Simulation summary

Within HSE06, TaSi (space group Pnma) (-0.5% uniaxial deformation along [001]) is found to have a calculated band gap E_g of 0.00 eV.
LaScAu2Ga2 (space group C2/m) was studied in r2SCAN, where its calculated band gap E_g equals 0.00 eV.
Hf5BN4 (space group I4/m) (under an applied pressure of 1.5 GPa) was studied in HSEsol, where its calculated band gap E_g equals 0.00 eV.
ZrSi2CGe2 (space group Imm2) (ε_biax = -1.5% in the (100) plane) was studied in HISS, where its calculated band gap E_g equals 0.00 eV.
Within HSE06, zircon ScVO4 is found to have a calculated band gap E_g of 4.13 eV. In experiments on ScVO4 (I41/amd), the optical gap is 3.49 eV (77 K, lowest band of the luminescence excitation spectrum).
Within PBEsol, NaScBi2O6 (space group R3) (ε_biax = +1.5% in the (0001) plane) is found to have a calculated band gap E_g of 0.65 eV.
Within LDA, ordered Mo1.5W0.5O3 (space group R3) is found to have a calculated band gap E_g of 0.00 eV.
La2InTe (space group P4/mmm) was studied in HISS, where its calculated band gap E_g equals 0.00 eV.
ordered PbS0.2Te0.8 (space group C2/m) was studied in optPBE-vdW, where its calculated band gap E_g equals 0.76 eV.
NaCl-type CaTe (ε_biax = +3% in the (110) plane) was studied in PBE0, where its calculated band gap E_g equals 3.00 eV. In experiments on unstrained CaTe (Fm-3m), the optical gap is 4.1 eV.
KO (space group P-62m) was studied in HSE06, where its calculated band gap E_g equals 4.10 eV.
Li2MgGeS2Se2 (space group C2) was studied in r2SCAN, where its calculated band gap E_g equals 2.57 eV.
Within LDA, LiBeP (space group P63/mmc) is found to have a calculated band gap E_g of 0.00 eV.
La3CuAl3Si2 (space group P-62m) was studied in HSE06, where its calculated band gap E_g equals 0.00 eV.
Cs2HgGeSe4 (space group I-4) was studied in HSE06, where its calculated band gap E_g equals 1.92 eV.
ZrTaSi (space group I4/mmm) (+4.5% shear strain between [001] and [100]) was studied in HSE06, where its calculated band gap E_g equals 0.00 eV.
Within r²SCAN+SOC, 1T-NiTe2 (space group P-3m1) is found to have a calculated band gap E_g of 0.00 eV. Measurements on it find a band gap of 0 eV (a metal, no gap).
Within TM, A15 Nb3Ge (space group Pm-3n) (+1.5% uniaxial deformation along [110]) is found to have a calculated band gap E_g of 0.00 eV. As measured, unstrained Nb3Ge (A15, Pm-3n) has a band gap of 0 eV (a metal, no gap).
HfZn2 (space group P6/mmm) was studied in HSE06, where its calculated band gap E_g equals 0.00 eV. Measurements on HfZn2 (cubic Laves, MgCu2 type, Fd-3m) find a band gap of 0 eV (a metal, no gap).
ZnPdNiIn (space group F-43m) was studied in HSEsol, where its calculated band gap E_g equals 0.00 eV.
Within MGGAC, ZrAl3-type Pd3In (space group I4/mmm) (-1% uniaxial strain along [001]) is found to have a calculated band gap E_g of 0.00 eV.
Within rev-vdW-DF2, Zr2PdGa (space group P4/mmm) is found to have a calculated band gap E_g of 0.00 eV.
Within r²SCAN+D3(BJ)-ATM, ZnHf4InC2 (space group P-6m2) is found to have a calculated band gap E_g of 0.00 eV.
ordered FeSi0.5Ge0.5 (space group P4/mmm) was studied in rVV10, where its calculated band gap E_g equals 0.00 eV.
Ir3Au (space group Cmmm) was studied in HSE06, where its calculated band gap E_g equals 0.00 eV.
Within N12, CoGeN2 (space group P63/mmc) is found to have a calculated band gap E_g of 0.00 eV.
Within r2SCAN, Mg2Sc2MoWO8 (space group C2/m) (+1.5% uniaxial strain along [010], other dimensions held) (remark: not the ground state) is found to have a calculated band gap E_g of 0.80 eV.
Ba2YAsO6 (space group Fm-3m) (keeping the Ba2ScAsO6 lattice) was studied in DD-RSH-CAM, where its calculated band gap E_g equals 7.52 eV.
Within LDA, Cd4S2SeTe (space group P-4m2) is found to have a calculated band gap E_g of 0.53 eV.
Within HSE06, ordered Mg0.5Cd0.5Sc (space group P4/mmm) is found to have a calculated band gap E_g of 0.00 eV.
Within r2SCAN, SnSi2 (space group Imma) (-2.25% biaxial strain in the (001) plane, other dimensions held) is found to have a calculated band gap E_g of 0.00 eV.
Within HSE06, Sr2TlTaO6 (space group C2/m) is found to have a calculated band gap E_g of 3.56 eV.